compound	symmetry	method	result	observed
cubic Sr2NiWO6	Fm-3m	MS2	highest spin moment of any atom 1.694 μ_B	Sr2NiWO6 (I4/m): ordered moment 1.9 μB (for Ni, give or take 0.2, at 1.5 K, by neutron diffraction, on a powder)
tetragonal Ti2Mn2Pd2AlGe	P-4m2	PET-OMat-S (machine-learned potential)	Hill-averaged shear modulus G_H 55.38 GPa; polycrystalline Young's modulus (Hill) 148.7 GPa; elastic stiffness c11 245.5 GPa; elastic stiffness c12 92.76 GPa; elastic stiffness c13 134.5 GPa; elastic stiffness c33 200.5 GPa	-